Calculated properties

Within r2SCAN, Y3InAs4 in Pm-3m is found to have a G of 45 GPa and a modulus of elasticity in tension of 113 GPa.

a TlNiO3(021) slab in #62 was studied in r2SCAN, where its work function φ equals 5.98 eV.

Within r2SCAN, Ti7Al4Bi2 in #11 is found to have a volume per atom of 19.0 A^3/atom.

Experiment gives PtS (tetragonal, B17, P42/mmc) an optical gap of 0.8 eV (polycrystal). Within HSE06, PtS in #84 is found to have a computed electronic band gap of 1.25 eV.

Within r2SCAN, CoTa3Se6 in #182 is found to have a crystal density of 8.99 g/cm³, an energy relative to competing phases of 5 meV/atom, a cohesive energy of 5.22 eV/atom and an electronic density of states at the Fermi level N(E_F) of 0.34 per eV per atom.

Within r2SCAN, a Ba3Ta6Si4O26(10-12) slab in #189 is found to have a surface formation energy of 1.50 J/m².

Within r2SCAN+rVV10, a MgTaNb2(001) slab in #129 is found to have a surface formation energy of 0.85 J/m².

Experiment gives CaAl4O7 (C2/c) a bulk modulus of 123 GPa (single crystal, high-pressure synchrotron single-crystal X-ray diffraction). Within r2SCAN, CaAl4O7 in #15 is found to have a bulk modulus B_0 of 123 GPa.

Within r2SCAN, the (101) surface of Rb2MgSnO4 in I-4 (remark: perhaps lowered by a distortion) is found to have a surface formation energy of 0.71 J/m².

Pb2Pa2O7 in #227 was studied in r2SCAN, where its bulk modulus B_0 equals 115 GPa.

Within r2SCAN, Cs2Ta3W3Te4S8 in #25 is found to have a G of 20 GPa and a modulus of elasticity in tension of 51 GPa.

Within r2SCAN+rVV10, Zn4InAsSe4 in #160 is found to have a crystal density of 5.37 g/cm³, an energy relative to competing phases of 32 meV/atom and a cohesive energy of 3.02 eV/atom.